compound	symmetry	system	theory	remark	top zone-centre optical mode [cm⁻¹]	expt.
InY6Li	P-6m2, No. 187	-	vdW-DF2	without LO-TO splitting	277	-
LiBeAs	P4/nmm, No. 129	biaxially strained by +1.5% in the (110) plane	DFT-PBE	without LO-TO splitting	550	-
Zr3Ge3N8	R-3m, No. 166	-	DFT-PBEsol	without LO-TO splitting	826	-
HfTiSn2O8	I-42m, No. 121	-	MACE-MPA-0 (machine-learned potential)	without LO-TO splitting	728	-
CdZnSSe	P3m1, No. 156	+3.6% axial strain in the [0001] direction	PET-OMAD-S (machine-learned potential)	without LO-TO splitting	260	-
B1 NaI	-	biaxially strained by +2.4% in the (110) plane	DFT-PBEsol	without LO-TO splitting	118	NaI (Fm-3m): highest zone-centre phonon 115 cm⁻¹ (film, far-infrared transmission)
LiH2OCl	Cmcm, No. 63	biaxially strained by +1.5% in the (100) plane	DFT-r2SCAN	without LO-TO splitting	3532	-
PdAgCu2	P4/mmm, No. 123	-	DFT-PBE	without LO-TO splitting	231	-
SiC	P63/mmc, No. 194	at a pressure of 8 GPa	DFT (LDA)	without LO-TO splitting	1066	SiC (3-layer polytype, F-43m) at ambient pressure: highest zone-centre phonon 795 cm⁻¹ (Raman)
Zn2SeTe	R3m	+2% uniaxial strain along [0001], other dimensions held	Stillinger-Weber (force field)	without LO-TO splitting	309	-
rock-salt RbI	Fm-3m	-	DFT-r2SCAN	without LO-TO splitting	75	RbI (Fm-3m): highest zone-centre phonon 76 cm⁻¹ (film, far-infrared transmission)
Hg2Zn2As2BrCl	P3m1	-	PET-OMAD-S (machine-learned potential)	without LO-TO splitting	254	-
TiSiO4	Cmmm, No. 65	biaxially strained by +2% in the (001) plane, cell otherwise fixed	MACE-MPA-0+D3(BJ) (machine-learned potential)	without LO-TO splitting	808	-
YSc2In3N6	Cm, No. 8	-	PET-OMat-S (machine-learned potential)	without LO-TO splitting	575	-
CsAsCl4	Cmmm	-	PET-OMAD-S (machine-learned potential)	without LO-TO splitting	273	-
Os	P63/mmc, No. 194	biaxially strained by +1.5% in the (0001) plane	DFT-PBEsol	without LO-TO splitting	224	-
Cu2InGaO4	P-3m1, No. 164	-	DFT-PBEsol	without LO-TO splitting	724	-
GeSe	-	freestanding sheet	DFT-PBEsol	without LO-TO splitting	236	-
SnWO5	Pm, No. 6	-	DFT-PBE	without LO-TO splitting	854	-
zincblende InP	-	-	PET-OMat-S+D3(BJ) (machine-learned potential)	without LO-TO splitting	296	highest zone-centre phonon 306.9 cm⁻¹ (zinc blende (B3), confocal micro-Raman)
Cs2AgYCl6	Fm-3m, No. 225	biaxially strained by +2% in the (001) plane, cell otherwise fixed	DFT-PBEsol	without LO-TO splitting	280	-
CuPt-ordered InGaP2	-	biaxially strained by +0.75% in the (0001) plane	DFT-PBE	without LO-TO splitting	336	unstrained InGaP2 (alloy, F-43m): highest zone-centre phonon 372 cm⁻¹ (infrared transmission)
In3GaTe4	I422, No. 97	-	DFT (LDA)	without LO-TO splitting	187	-
Al2PAs	R3m	-2.4% biaxial strain in the (0001) plane	PET-MAD-S 1.6 (machine-learned potential)	without LO-TO splitting	432	-